DFT results

| Crystal | Space group | System | observed | Theory | E$_{form}$ [eV per atom] |
|---|---|---|---|---|---|
| C9H11NS3 | P1 | - | - | r2SCAN+rVV10 | -0.07 |
| monoclinic NaGaAs | C2/m | - | - | DFT (PBEsol) | -0.37 |
| tetragonal In$_2$CS | I-42d | - | - | DFT (PBEsol) | 0.15 |
| Ca2Au2Ga3Al | Cm | - | - | SevenNet-0 (machine-learned potential) | -0.60 |
| Al2TaNbO8 | P-1 | - | - | r2SCAN meta-GGA | -3.19 |
| monoclinic B$_2$SbAs | Cm | 50% unlike-species pairs, Cm ordering | - | HSE06 hybrid DFT | 0.16 |
| rhombohedral BaLaNO | R3m | - | - | r2SCAN meta-GGA | -2.16 |
| VCo2Ga | Fm-3m | - | formation enthalpy = -113.6 kJ/mol (powder, 298 K, high-temperature direct synthesis calorimetry) | DFT (PBEsol) | -0.34 |